Simulation summary

| Crystal | Space group | Case | Theory | Result | measured |
|---|---|---|---|---|---|
| ordered Ge0.75Si0.25 | #160 | under biaxial strain of +2.4% in the (11-20) plane | DFT-PBEsol | lattice parameter a 4.038 Å; unit-cell edge length c 19.92 Å; mass density 4.436 g/cc; average nearest-neighbor distance ⟨dNN⟩ 2.447 Å; minimum first-shell distance around Si 2.439 Å; maximum distance from Si to its first-shell neighbors 2.470 Å | - |
| BiLiO2 | #166 | - | DFT-PBE | lattice parameter a 3.468 Å; unit-cell edge length c 15.88 Å; mass density 7.464 g/cc; average nearest-neighbor distance ⟨dNN⟩ 2.389 Å | - |
| FeB | #62 | uniaxial [100] strain of -3% | DFT-PBEsol | lattice parameter a 5.157 Å; cell parameter along the b axis 3.004 Å; unit-cell edge length c 3.964 Å; mass density 7.212 g/cc; average nearest-neighbor distance ⟨dNN⟩ 1.958 Å; minimum first-shell distance around Fe 2.095 Å | FeB (Pnma): a = 5.501, b = 2.948, c = 4.06 Å (powder X-ray diffraction, on the paper's own axes); unstrained FeB (Pnma): density 6.75 g/cm³ |
| ordered Zr0.5Ti0.5Ge0.5Si0.5S4 | #119 | pressurized to 10 GPa | DFT-PBEsol | lattice parameter a 7.764 Å; unit-cell edge length c 7.613 Å; mass density 3.591 g/cc; average nearest-neighbor distance ⟨dNN⟩ 2.188 Å; average distance from the S site to its first coordination shell 2.133 Å | - |
| SnHfSe2Te2 | - | 2D slab | DFT-PBE | lattice parameter a 3.875 Å; cell parameter along the b axis 7.026 Å; average nearest-neighbor distance ⟨dNN⟩ 2.761 Å; vertical height h between the lowest and highest atoms 3.428 Å; minimum first-shell distance around Se 2.627 Å; maximum distance from Se to its first-shell neighbors 2.950 Å | - |
| Zr2W3Hf3C4 | #156 | under biaxial strain of +1.2% in the (0001) plane | DFT-PBEsol | lattice parameter a 3.181 Å; unit-cell edge length c 20.20 Å; mass density 12.36 g/cc; average nearest-neighbor distance ⟨dNN⟩ 2.349 Å; minimum first-shell distance around Hf 2.208 Å; maximum distance from Hf to its first-shell neighbors 2.256 Å | - |
| ordered In0.5Ga0.5As0.875Sb0.125 | #38 | uniaxial [100] strain of -0.8% | DFT-PBEsol | lattice parameter a 4.163 Å; cell parameter along the b axis 8.381 Å; unit-cell edge length c 23.87 Å; mass density 5.521 g/cc; average nearest-neighbor distance ⟨dNN⟩ 2.525 Å; minimum first-shell distance around Ga 2.482 Å | - |
| Ni20Sc3B6 | #225 | - | DFT-PBE | lattice parameter a 10.62 Å | a = 10.585 Å (W2Cr21B6 type (tau)) |
| MoW2O9 | #164 | - | DFT-PBEsol | lattice parameter a 5.369 Å; unit-cell edge length c 6.572 Å; mass density 6.151 g/cc; average nearest-neighbor distance ⟨dNN⟩ 1.896 Å; minimum first-shell distance around Mo 1.892 Å; maximum distance from Mo to its first-shell neighbors 1.892 Å | - |
| TiMnRh6 | P63/mmc | - | DFT-PBE | lattice parameter a 5.430 Å; unit-cell edge length c 8.761 Å | - |
| ordered Mo0.5W0.5FeGa2Ge2 | #121 | - | DFT (LDA) | lattice parameter a 5.616 Å; unit-cell edge length c 11.57 Å; mass density 8.746 g/cc; average nearest-neighbor distance ⟨dNN⟩ 2.492 Å | - |
| TaNbVN3 | P-6 | +1% biaxial strain in the (11-20) plane | DFT-PBEsol | lattice parameter a 5.114 Å; unit-cell edge length c 2.841 Å; mass density 9.547 g/cc; average nearest-neighbor distance ⟨dNN⟩ 2.045 Å; minimum first-shell distance around V 2.074 Å; maximum distance from V to its first-shell neighbors 2.086 Å | - |
| VTiBa2O6 | #123 | uniaxial [001] strain of +1% | DFT-r2SCAN | lattice parameter a 3.948 Å; unit-cell edge length c 8.050 Å; mass density 6.214 g/cc; average nearest-neighbor distance ⟨dNN⟩ 2.141 Å; minimum first-shell distance around V 1.974 Å; maximum distance from V to its first-shell neighbors 1.993 Å | - |
| Ti8C5 | R-3m | +1% biaxial strain in the (11-20) plane | DFT-PBEsol | lattice parameter a 6.113 Å; unit-cell edge length c 14.88 Å; mass density 4.618 g/cc; average nearest-neighbor distance ⟨dNN⟩ 2.100 Å; minimum first-shell distance around C 2.088 Å; maximum distance from C to its first-shell neighbors 2.170 Å | unstrained Ti8C5 (trigonal ordered, R-3m): a = 6.115, c = 14.9 Å |
| rock-salt BaSe | - | pressurized to 1 GPa | DFT-PBEsol | lattice parameter a 6.499 Å; mass density 5.234 g/cc; average nearest-neighbor distance ⟨dNN⟩ 3.249 Å; minimum first-shell distance around Se 3.249 Å; maximum distance from Se to its first-shell neighbors 3.249 Å; volumetric change -2.317 % | BaSe (cubic, Fm-3m) at ambient pressure: density 5.02 g/cm³ (298 K); BaSe (rock salt, Fm-3m) at ambient pressure: a = 6.59 Å |
| orthorhombic NaTaO3 | Pnma | - | DFT-PBEsol | lattice parameter a 5.532 Å; cell parameter along the b axis 7.788 Å; unit-cell edge length c 5.471 Å; mass density 7.099 g/cc; average nearest-neighbor distance ⟨dNN⟩ 2.066 Å | a = 5.494, b = 7.751, c = 5.513 Å (diffraction, on the paper's own axes), density 7.119 g/cm³ (perovskite type, X-ray cell volume) |